Calculated properties

crystal	symmetry	system	observed	theory	remark	result
(110) WCu surface	P4/mmm	t$_{film}$ = 11.2 Å	-	PBE	-	mean NN distance 2.589 Å; film thickness (nucleus to nucleus) 9.254 Å; min. internuclear distance 2.549 Å
ZrTaAlC	P$\bar{3}$m1	neutral Al self-interstitial, 32-atom cell, chemical potentials of the pure elements	-	PET-MAD-S 1.6 (machine-learned potential)	-	defect formation energy 0.11 eV
(110) CdSe surface	Fm$\bar{3}$m	t$_{film}$ = 9.9 Å	-	r2SCAN	-	surface energy per unit area 0.64 J/m²
HfZrSi$_2$O$_8$	I$\bar{4}$m2	neutral vacancy on the O sublattice (site 2 of 2), 36-atom simulation cell	-	PBE	-	average outward displacement of the defect's nearest neighbors -0.210 Å; largest displacement of a host atom 0.217 Å
B2AlP2As	P3m1	(11-20) surface, 7.0 Å film	-	HSE06	-	computed smallest direct gap 1.580 eV
PbSiC$_2$	R3m	neutral Li interstitial, -1% biaxial epitaxial strain on (0001) (ordered-phase indexing), 28-atom simulation cell, elemental phases as reference	-	PBE+D3(BJ)	doubtful: it includes the strain energy of another functional's geometry	defect formation energy 0.56 eV
ZrCl$_3$	P6$_3$/mcm	substitutional Hf on the Zr site, 1 out of 6	-	r²SCAN+D3(BJ)	-	cell length a 6.338 Å; c-axis length 5.993 Å; average of the 6 shortest interatomic distances from the doping site 2.501 Å; relative change in mean atomic volume -0.460 %
TaNb$_2$CN$_2$	Immm	substitutional Hf on the Nb site, doped with 25% hafnium	-	RPBE	-	DOS within ~0.4 eV of E$_F$ 0.374 states/eV per atom
(10$\bar{1}$0) hcp Zn surface	P6$_3$/mmc	t$_{film}$ = 13.7 Å	Zn (P63/mmc): work function 4.33 eV (polycrystal or average over low-index faces)	RPBE	-	work function φ 4.10 eV
Mg$_2$Hg	Pnma	substitutional Pb on the Hg site, 1 out of 8	-	PET-OMat-S (machine-learned potential)	-	substitution energy E$_{sub}$ 0.54 eV
HfZrTiN$_3$	Imm2	-	-	PET-OMat-S (machine-learned potential)	without LO-TO splitting	maximum zone-center phonon frequency (no LO-TO splitting) 554 cm^-1
VMo$_3$N$_4$	P6$_3$/mmc	-	-	MACE-MPA-0 (machine-learned potential)	-	isotropic shear modulus μ (Hill approximation) 172.8 GPa; isotropic Young's modulus in the Voigt–Reuss–Hill (VRH) scheme 449.9 GPa; elastic tensor component C$_{11}$ 574.6 GPa; elastic tensor component C$_{12}$ 250.6 GPa; elastic tensor component C$_{13}$ 264.3 GPa; elastic tensor component C$_{33}$ 711.8 GPa
NbWO$_4$	P$\bar{4}$2$_1$m	-	-	PBE	doubtful: it includes the strain energy of another functional's geometry	E$_{form}$ -2.22 eV/atom
NiAs	-	(11-20) film, about 7 Å thick	-	PW91	-	DOS within ~0.2 eV of E$_F$ 0.642 states/eV per atom
WSeTe	R3m	freestanding sheet, layer count 3	-	MACE-MPA-0+D3(BJ) (machine-learned potential)	-	energy of cleavage 0.69 J/m²
AlSe	C2/m	freestanding sheet, layer count 2	-	rev-vdW-DF2	-	conduction band minimum below the vacuum level 3.72 eV
NaAgP4Bi2Se12	P1	-	-	PBE	-	cell volume per atom 28.2 Å3/atom
BaSrZrPbO6	F-43m	-	-	PBEsol	-	volumetric mass density 6.915 g/cm³; mean NN distance 2.254 Å; cell length a 8.410 Å; average bond length from Ba to its 12 closest atoms 2.974 Å; average bond length from Sr to its 12 closest atoms 2.974 Å
Re$_3$Se$_4$Cl	P$\bar{1}$	-	-	HSE06@PBE	-	computed smallest direct gap 1.909 eV
ZnO	-	thin film exposing the (10$\bar{1}$0) face, roughly 11 angstroms thick	-	PBE0@PBE	-	conduction band minimum below the vacuum level 4.55 eV
ordered Ge$_{0.75}$Si$_{0.25}$O$_2$	P2/m	substitutional N on the O site (site 3 of 4), doped with 6.25% nitrogen	-	LDA	-	total spin magnetic moment of the cell 1 Bohr magnetons; maximum local spin moment 0.839 Bohr magnetons
Ni$_3$In$_2$Sb$_2$	-	thin film exposing the (001) face, ca. 10 Å thick, in the ordered crystal's own setting, outermost Ni sites occupied by Au	-	PW91	doubtful: the average over energy may be far from the value at the Fermi level itself, and can even change the other way	DOS within ~0.2 eV of E$_F$ 0.539 states/eV per atom
monoclinic AlNbO4	C2/m	(001) surface, 6.2 Å film	-	HSE06@PBE	-	conduction band minimum below the vacuum level 2.35 eV
AlBAsSb	R3m	neutral B-on-Al antisite, 28-atom cell, chemical potentials of the pure elements	-	PBE	-	defect formation energy 1.33 eV
In$_3$Ga$_3$Se$_2$Te$_4$	Cm	-	-	PET-OMat-S+D3(BJ) (machine-learned potential)	without LO-TO splitting	maximum zone-center phonon frequency (no LO-TO splitting) 267 cm^-1
GeSe	-	sheet	-	PBEsol+SOC	-	m$_h$* (harmonic average over directions) 0.213 m₀
HfTiSi2	Pmn21	(100) surface, 3.7 Å film	-	PBE	-	work function φ 4.23 eV
γ-Si$_3$N$_4$	-	-	band gap 4.8 eV (cubic spinel, powder, soft X-ray absorption and emission spectroscopy)	PBE0@PBE	-	computed largest energy gap near the Fermi level 5.434 eV; computed electronic gap between occupied and empty levels 5.434 eV
(010) NaBiS$_2$ surface	Fdd2	t$_{film}$ = 11.6 Å	-	PET-MAD-S 1.6+D3(BJ) (machine-learned potential)	-	surface energy per unit area 0.45 J/m²
W$_2$MoS$_3$Se$_3$	Cm	freestanding sheet, 1L nanosheet	-	PET-OMAD-S (machine-learned potential)	doubtful: it includes the strain energy of another functional's geometry	E$_{form}$ -0.77 eV/atom
SnPtSe4	P-3m1	Cl substituting for Se (next to 3 Pt), 1 in 16	-	PBE	doubtful	DOS within ~0.4 eV of E$_F$ 0.244 states/eV per atom
alpha-GeS	-	substitutional Al on the Ge site, doped with 25% aluminum	-	rev-vdW-DF2	doubtful	relative change in mean atomic volume -2.933 %